Computed values

Experiment gives unstrained MgSiO3 (enstatite, Pbca) a band gap of 8.8 eV (300 K, normal-incidence specular reflectance). HSE06@PBE predicts that LiNbO3-type MgSiO₃ (-3% uniaxial strain along [0001]) has a computed E_g of 7.26 eV. When AlN (P63mc) is measured, the band gap is 6.2 eV (2H, direct). HSE06@PBE gives wurtzite AlN in P63mc a computed E_g of 5.62 eV. HSE06@PBE gives an isolated sheet of MoSSe a computed E_g of 2.00 eV. Experimentally, Pb0.5Sr0.5TiO3 (alloy) has an optical gap of 3.55 eV (film). PBEsol0 gives PbSrTi₂O₆ in Pmm2 (on the lattice of BaSrTi2O6) a computed E_g of 4.09 eV. PBE0@PBE gives Hg2SO4 in P2/c a computed E_g of 3.85 eV. Experiment gives unstrained Tl2As2SnS6 (P-3) a band gap of 1.68 eV (powder, diffuse reflectance). r2SCAN meta-GGA gives Tl2As2SnS6 in P-3 (+0.5% uniaxial strain along [0001]) a computed E_g of 1.26 eV. In the lab, unstrained ZnSe0.5Te0.5 (alloy, F-43m) shows a band gap of 2.3 eV. RPBE gives Zn2SeTe in R3m (-1% uniaxial strain along [0001]) a computed E_g of 0.78 eV. PBE0@PBE predicts that ZrGeSi₂O₈ in C2 has a computed E_g of 7.27 eV. r2SCAN meta-GGA predicts that Pb₂ZrSnO₆ in P4/mmm (at 2.5 GPa) has a computed E_g of 2.78 eV. DFT (PBE) predicts that Mg2CdZn5O8 in R3m has a computed E_g of 0.37 eV. WC gives GaAlN₂ in P3m1 a computed E_g of 2.80 eV. rSCAN predicts that SrLi₄CTe in R3m (at 6 GPa) has a computed E_g of 0.24 eV. rSCAN gives Ba₂TiSnO₆ in P4/mmm a computed E_g of 2.20 eV. HSE06@PBE gives BaCaHf₂O₆ in Pm (+2.25% uniaxial strain along [010], other dimensions held) a computed E_g of 5.20 eV. In the lab, unstrained CdGeAs2 (I-42d) shows a band gap of 0.57 eV. SCAN gives chalcopyrite CdGeAs₂ in I4̄2d (+0.75% biaxial strain in the (001) plane) a computed E_g of 0.00 eV. In experiments on Si0.5Ge0.5 (alloy, amorphous), the optical gap is 1.43 eV (film, hydrogenated a-Si,Ge:H, about 50 at.% Ge, magnetron sputtered, Tauc plot). r2SCAN meta-GGA predicts that wurtzite SiGe has a computed E_g of 0.69 eV. DFT (PBEsol) predicts that Mg6S5Te in P3m1 has a computed E_g of 1.07 eV. revTPSS gives Cr₄AlSnC₂ in P6̄m2 (-1.2% biaxial strain in the (0001) plane) a computed E_g of 0.00 eV. Experimentally, GaP (F-43m) has a band gap of 2.24 eV (300 K). HSEsol predicts that zinc-blende GaP in F4̄3m has a computed E_g of 2.17 eV. DFT (PBE) predicts that an isolated sheet of BiInBr₆ (+1.2% biaxial strain in its plane) has a computed E_g of 2.98 eV. r2SCAN meta-GGA gives Sr₂HfFeO₆ in Fm3̄m (spins ferromagnetic) a computed E_g of 0.00 eV. DFT (PBE) predicts that Li₃V₃S₅Se in Cm (-1.5% biaxial strain in the (001) plane) has a computed E_g of 0.00 eV. Experimentally, InGaS3 (P61) has a band gap of 2.73 eV (imaging spectroscopic ellipsometry). HSE06@PBE predicts that InGaS₃ in R3c (remark: doubtful: the step to a band edge, which was taken from another method's bands, may not hold here) has a computed E_g of 0.94 eV. HSE06+D3(BJ)-ATM gives InSc₃N₄ in P6̄m2 (+0.75% shear strain between [11-20] and [0001]) a computed E_g of 2.19 eV. Experimentally, unstrained Li3VO4 (Pmn21) has an optical gap of 3.87 eV (single crystal, UV-visible transmission edge). r2SCANh gives Li₃VO₄ in Pmn2₁ (+0.8% uniaxial strain along [010]) a computed E_g of 5.18 eV. DFT (PBE) gives CoCu in C2/m (+1.12% shear strain between [001] and [010]) a computed E_g of 0.00 eV. DFT (PBEsol) predicts that CoZnO₂ in P3m1 (+2.4% biaxial strain in the (0001) plane) has a computed E_g of 0.00 eV. HSEsol predicts that α-NaS in P-62m has a computed E_g of 1.85 eV. Experiment gives Al0.5Ga1.5O3 (alloy, monoclinic beta, C2/m) a band gap of 5.15 eV (film, XPS energy loss onset). DFT-LDA gives Ga₃AlO₆ in R3 (+1.5% biaxial strain in the (0001) plane) a computed E_g of 2.58 eV. DFT-LDA predicts that Ti₃VO₈ in Cmmm (started as Cmmm (form 1)) has a computed E_g of 0.00 eV. Measurements on PtNiSi (P-62m) find a band gap of 0 eV (metallic, no gap). rSCAN gives PtNiSi in P6₃/mmc a computed E_g of 0.00 eV. PBE0@PBE gives CdZn₃SSe₃ in R3m a computed E_g of 2.82 eV.